Computed values

Formula	Space group	System	measured	Functional	Mean atomic volume [Å³ per atom]
B3 Ga1 N4	P-43m	-	-	HSE	7.1
Cs1 F6 Os1	R-3	-	-	GAM	18.9
In1 Ni6 Sb1	P-6m2	-	-	GGA-PBEsol	12.4
B19 WIr	Pmma	-1.5% biaxial strain in the (010) plane	unstrained WIr (Pmma): volume = 14.78 Å³/atom (diffraction)	GGA-PBEsol	14.4